Y2Cu3Zn (Cm); r2SCAN+SOC; formation energy per atom: -0.3 eV/atom
Cd2Mg2CsAs3 (P4mm); GGA-PBEsol (remark: doubtful); direction-averaged optical dielectric constant: 10.10; direction-averaged lattice contribution to the thermal conductivity at 300 K: 1.221 W/(m K); κL perpendicular to c at 300 K: 1.635 W/(m K); lattice thermal conductivity in the c direction at 300 K: 0.391 W/(m K); isotopically pure lattice thermal conductivity κ_pure at 300 K, averaged over x, y and z: 1.246 W/(m K); zero-frequency electronic refractive index (directional average): 3.179
Rb2AlH5 (P4/mmm), on the lattice of Cs2AlH5; GGA-PBEsol; minimum optical phonon frequency ω_min at the Γ point (imaginary modes negative): 53.34 cm⁻¹; direction-averaged optical dielectric constant: 3.003; zero-frequency electronic refractive index (directional average): 1.733; optical birefringence (extraordinary minus ordinary): 0.144
Rb3ClBr2 (P-3m1), at 0.5 gigapascals; DD-RSH-CAM; calculated band-gap energy: 7.9 eV
MgCN2 (magnesium cyanamide) (P6_3/mmc); GGA-PBEsol; calculated band-gap energy: 3.5 eV
SnGeO4 (I-4m2), (001)-plane biaxial strain: -1.6%; GGA-PBEsol; strain energy Es: 4.945 meV per atom; average in-plane stress (σxx + σyy)/2 (tensile > 0): -3.953 GPa
KGe2H3O5 (P1); r²SCAN (remark: doubtful); conduction-band effective mass: 0.53 m0
Pt2Si (I4/mmm), -1% uniaxial strain along [001]; AM05; calculated band-gap energy: 0.0 eV
PbSe2 (lead diselenide) (Pa-3), (111)-plane biaxial strain: +1.2%; GFN1-xTB (tight binding) (remark: without LO-TO splitting); highest optical phonon frequency at Γ: 295 cm⁻¹
AlCuPdBa (R3m); r²SCAN; V/N: 24 Å³ per atom
PbCs2GeBr6 (R-3), at 3 gigapascals; DD-PBE0; calculated direct gap Eg,dir: 1.639 eV
LaSrPSe (R3m); PET-MAD-S 1.6 (machine-learned potential) (remark: without LO-TO splitting); highest optical phonon frequency at Γ: 236 cm⁻¹
Cu2CaBaP2 (P-3m1); PET-MAD-S 1.6 (machine-learned potential); minimum optical phonon frequency ω_min at the Γ point (imaginary modes negative): 89.52 cm⁻¹
Co2N (Pnnm), +5.4% shear strain between [010] and [100]; WC; average DOS within approximately ±0.2 eV of the Fermi level: 0.884 states/eV per atom
MnFe3B2 (Fmm2); r²SCAN; minimum optical phonon frequency ω_min at the Γ point (imaginary modes negative): -111.6 cm⁻¹
AlTiMg2 (F222); r²SCAN; average DOS within approximately ±0.4 eV of the Fermi level: 0.750 states/eV per atom; spin polarisation near the Fermi level: 19.84 %; largest normal-mode wavenumber at the simulation cell's Brillouin-zone center: 305.1 cm⁻¹; enthalpy of mixing ΔH_mix from the I4/mmm end members Ti3Al and Mg3Al: 113.6 meV per atom
Sn2GeSi (C2/m); GFN1-xTB (tight binding); compression modulus: 56 GPa
MgZn4Te5 (I-4m2); DFT-LDA; V/N: 28 Å³ per atom
Ca2SiAl (Cmcm), lattice parameters set to Ca2GaAl values; r²SCAN; e-ph coupling constant: 0.798; conduction-electron mean free path at 300 K: 3.084 nm
GaZrSc2 (Pmmm); GGA-PBEsol (remark: without LO-TO splitting); highest optical phonon frequency at Γ: 217 cm⁻¹
manganese aluminum boride MAB phase, uniaxial strain ε = +2% along [100]; DFT-LDA; average DOS within approximately ±0.2 eV of the Fermi level: 0.658 states/eV per atom; spin polarisation near the Fermi level: 19.33 %; largest local spin magnetic moment μ_spin: 0.295 μ_B; vs measured: unstrained Mn2AlB2 (Cmmm): ordered moment 0.71 μB (for Mn, 1.6 K, neutron powder diffraction)
Sn2ZnCdAs4 (I-4), at 4.5 gigapascals; PET-OMat-S (machine-learned potential); V/N: 26 Å³ per atom
Zn2STe (R3m); MACE-MPA-0 (machine-learned potential); minimum optical phonon frequency ω_min at the Γ point (imaginary modes negative): 31.21 cm⁻¹
C49 titanium disilicide, uniaxial strain ε = +4.5% along [001]; r²SCAN; longest Si bond length in the first coordination shell: 3.202 angstrom; mean lateral strain ε_lat: -1.041 %
AlCdSbTe (R3m); r²SCAN; V/N: 32 Å³ per atom
InZn2Sb2 (P-3m1); HSE; V/N: 25 Å³ per atom
ZnCu6Ge (P-6m2); GGA-PBEsol (remark: without LO-TO splitting); highest optical phonon frequency at Γ: 248 cm⁻¹
TaAg2AsO6 (P-1); GGA-PBEsol; formation energy per atom: -1.4 eV/atom
Sn5S2Se2Te (R3m); HSE; calculated band-gap energy: 0.3 eV
CuSiAsS (R3m); GGA-PBEsol; Hill shear modulus: 42.27 GPa; E_Hill: 109.1 GPa; elastic stiffness constant C11: 153.6 GPa; elastic stiffness constant C12: 64.35 GPa; elastic stiffness constant C13: 44.78 GPa; elastic stiffness constant C33: 167.6 GPa
CuSiPS (R3m), on the lattice of CuSiAsS; B3PW91; calculated direct gap Eg,dir: 1.676 eV
Ti4AuInC2 (P-6m2); SevenNet-0 (machine-learned potential); compression modulus: 124 GPa